First-principles data

PBEsol predicts that bcc Li has a volume of 20.2 Å3/atom. When it is measured, the volume is 21.61 Å³/atom (293 K, diffraction).
revPBE+D3 predicts that tetragonal AgGaS2 (remark: without LO-TO splitting) has a maximum zone-center phonon frequency (no LO-TO splitting) of 369 cm^-1. As measured, it has a highest zone-centre phonon of 368.3 cm⁻¹ (E(TO) mode).
HSEsol gives CdSiP2 chalcopyrite a NAC-corrected ω_max at Γ of 522 cm^-1.
LDA gives monoclinic WO3 [P21/c, No. 14] a unit-cell parameter a of 7.391 Å, a b-axis length of 7.393 Å, a unit-cell parameter c of 10.553 Å and a β of 133.82 °. Experiment gives it a = 7.297, b = 7.528, c = 7.68 Å (monoclinic, powder, P21/n setting, XRD Rietveld refinement, on the paper's own axes).
G₀W₀@r2SCAN predicts that Zn2MoO4(TeO3) [P21, No. 4] (based on the r2SCAN crystal structure) has a theoretical band gap of 5.78 eV.
RPA predicts that FeB-type YNi [Pnma] (on the r2SCAN structure) has a cohesion energy of 4.70 eV per atom.
PBE predicts that CsLu7Se11 [Cmce, No. 64] has a unit-cell parameter a of 16.060 Å, a b-axis length of 13.965 Å and a unit-cell parameter c of 19.685 Å. As measured, CsLu7Se11 (Cmce) has a = 15.849, b = 13.858, c = 19.509 Å (293 K, diffraction, on the paper's own axes).
PBE0 gives FeSb2O4 [P42/mbc, No. 135] (remark: in its own antiferromagnetic order) a total magnetic moment per atom of 0.00 μB/atom.
rVV10 predicts that ReB4 [P63/mmc, No. 194] has a rigidity modulus μ of the isotropic aggregate of 217 GPa, an effective isotropic Young modulus Y of 526 GPa, a Poisson coefficient ν in the isotropic approximation of 0.211, an elastic stiffness coefficient c11 of 563 GPa, an elastic stiffness coefficient c12 of 117 GPa and an elastic stiffness coefficient c13 of 116 GPa.
r2SCAN0 predicts that Sr2(VO)3(SeO3)5 [Pnma, No. 62] has a theoretical minimum direct energy gap of 5.33 eV.
HSEsol predicts that MgGa2S4 [C2/c, No. 15] has a unit-cell parameter a of 12.741 Å, a b-axis length of 22.480 Å, a unit-cell parameter c of 6.360 Å and a β of 108.55 °.
r2SCAN0 predicts that Bi4Si3O12 [I-43d, No. 220] has a unit-cell parameter a of 10.271 Å. Measurements on it find a = 10.27 Å (eulytite).
HSE06 gives K2Sn2S5 [C2/c] a unit-cell parameter a of 11.177 Å, a b-axis length of 7.953 Å, a unit-cell parameter c of 11.608 Å and a β of 108.32 °.
B3LYP predicts that AlBr3 [P21/c, No. 14] (remark: it relaxed far from the starting structure) has a theoretical band gap of 6.27 eV.
LAK predicts that ScOs2 [P63/mmc] has a spin moment of osmium of 0.17 μ_B.
PBE gives BaHgSe2 [Pmc21] a formation energy per atom of -1.18 eV per atom.
GLLB-SC gives monoclinic ZnWO4 (based on the r2SCAN crystal structure) a theoretical band gap of 4.83 eV.
BEEF-vdW, with its ensemble's spread predicts that rhombohedral TiF3 has a formation energy per atom of -3.45 eV per atom. As measured, it has a formation enthalpy of -1435.5 kJ/mol (298.15 K).
HSE06+D3 predicts that zinc-blende CuBr has a theoretical band gap of 2.22 eV. Measurements on it find a band gap of 2.94 eV (cubic, 293 K).
r²SCAN predicts that B20 FeSi has a longitudinal wave velocity vl of 7.73 km s⁻¹, a transverse acoustic velocity of 4.61 km s⁻¹ and a Debye temperature θD of 684 K. Measurements on it find a Debye temperature of 690 K (from elastic constants, ultrasonic elastic constants).
AM05 predicts that lacunar spinel GaV4Se8 [F-43m, No. 216] has a volume of 19.3 Å3/atom. Experimentally, it has a volume of 20.02 Å³/atom (diffraction).
HSE06+D3 predicts that grossite (CaAl4O7) has a theoretical band gap of 5.97 eV.
r²SCAN predicts that gamma'-MoC [P63/mmc, No. 194] has a cohesion energy of 6.54 eV per atom.
LDA gives Eu [Im-3m, No. 229] a unit-cell parameter a of 4.108 Å.
AM05 gives LaCuOS [P4/nmm] a unit-cell parameter a of 3.939 Å and a unit-cell parameter c of 8.399 Å. Experimentally, LaCuOS (P4/nmm) has a = 3.999, c = 8.53 Å (X-ray diffraction).
r2SCAN+D4 gives CsBa2SnS4Cl [P21/c] a volume of 31.0 Å3/atom. Experimentally, it has a volume of 30.44 Å³/atom (153 K, diffraction).
BEEF-vdW predicts that MnGeP2 [I-42d] has a volume of 21.0 Å3/atom.
AM05 gives rock-salt SrSe [Fm-3m] a unit-cell parameter a of 6.228 Å. In the lab, it shows a = 6.23 Å (diffraction).
PBE0 predicts that TaCl3 [C2/m] has a volume of 27.1 Å3/atom. As measured, TaCl3 (Fd-3m) has a volume of 41.17 Å³/atom (diffraction).
r2SCANh gives Sr2CdGe2OS6 [P-421m] (on the r2SCAN structure) a theoretical band gap of 3.57 eV. As measured, it has a band gap of 3.62 eV (optical).
rev-vdW-DF2 predicts that CsCl-type TiFe has a rigidity modulus μ of the isotropic aggregate of 99.4 GPa, an effective isotropic Young modulus Y of 256 GPa, a Poisson coefficient ν in the isotropic approximation of 0.289, an elastic stiffness coefficient c11 of 401 GPa, an elastic stiffness coefficient c12 of 104 GPa and an elastic stiffness coefficient c13 of 104 GPa. As measured, TiFe (Pm-3m) has a C11 of 310 GPa (B2 (CsCl type), ultrasonic resonance and velocity) and a C12 of 86 GPa (B2 (CsCl type), ultrasonic resonance and velocity).
revPBE+D3 gives zinc-blende ZnSe [F-43m, No. 216] an optical dielectric constant of 7.03. When ZnSe (F-43m) is measured, the electronic permittivity is 5.75 (zinc blende).